1. Nb2WMoSe8 (Imm2): GFN1-xTB (tight binding) N(E) within ~0.4 eV of E_F 0.562 states/eV per atom
2. Hf₂Ta₅N₇ (C2/m): r2SCAN+SOC N(E) within ~0.4 eV of E_F 0.341 states/eV per atom
3. HfZr₅N₆ (P6̄m2): rSCAN N(E) within ~0.4 eV of E_F 0.253 states/eV per atom
4. ordered Cd₀.₅Zn₀.₅W₂O₅ (Amm2): rSCAN N(E) within ~0.4 eV of E_F 0.259 states/eV per atom
5. Pt6Au5Zn (P-6m2), +1.6% biaxial strain in the (10-10) plane: PBEsol N(E) within ~0.4 eV of E_F 0.538 states/eV per atom, strain energy per atom 7.774 meV/atom, average in-plane normal stress (+ tensile, − compressive) 4.881 GPa
6. NbWV₂O₈ (Cmm2), -1.2% biaxial strain in the (100) plane: PBE N(E) within ~0.4 eV of E_F 0.403 states/eV per atom, spin polarization P close to the Fermi level 9.63 %, highest spin magnetic moment among all atomic sites 1.341 Bohr magnetons
7. Mo₉PtNiCu (P4mm): r2SCAN N(E) within ~0.4 eV of E_F 0.706 states/eV per atom
8. Mn₃IrC (P4̄m2), on the lattice of Mn3IrN: r2SCAN N(E) within ~0.4 eV of E_F 0.501 states/eV per atom, highest spin magnetic moment among all atomic sites 3.109 Bohr magnetons
9. Hf5Ga3 (P63/mcm), +1.2% biaxial strain in the (0001) plane: PBE N(E) within ~0.4 eV of E_F 0.724 states/eV per atom
10. L10 PtFe, at 6 GPa: LDA (VWN) N(E) within ~0.4 eV of E_F 1.259 states/eV per atom, highest spin magnetic moment among all atomic sites 2.779 Bohr magnetons; vs experiment: PtFe (P4/mmm): ordered moment 2.8 μB (for Fe, by neutron diffraction, on a bulk sample)
11. ordered VW₀.₅Mo₀.₅S₄ (Pmm2), +3% biaxial strain in the (010) plane: PBE+D3(BJ) (remark: doubtful) N(E) within ~0.4 eV of E_F 0.455 states/eV per atom
12. W2CrO9 (Cmmm), on the lattice of W2MoO9: PBEsol (remark: doubtful) N(E) within ~0.4 eV of E_F 0.259 states/eV per atom
13. ZnNi2O4 (Fd-3m): PBE N(E) within ~0.4 eV of E_F 0.519 states/eV per atom, spin polarization P close to the Fermi level 88.93 %, highest spin magnetic moment among all atomic sites 0.786 Bohr magnetons
14. NbWO₄ (P2₁/c): PBEsol N(E) within ~0.4 eV of E_F 0.933 states/eV per atom
15. WZrTi₂Si₈ (Amm2): r2SCAN N(E) within ~0.4 eV of E_F 0.378 states/eV per atom
16. CoNi₃Si₈ (Pm3̄m), +4.5% shear strain between [001] and [110]: PBE (remark: doubtful) N(E) within ~0.4 eV of E_F 0.200 states/eV per atom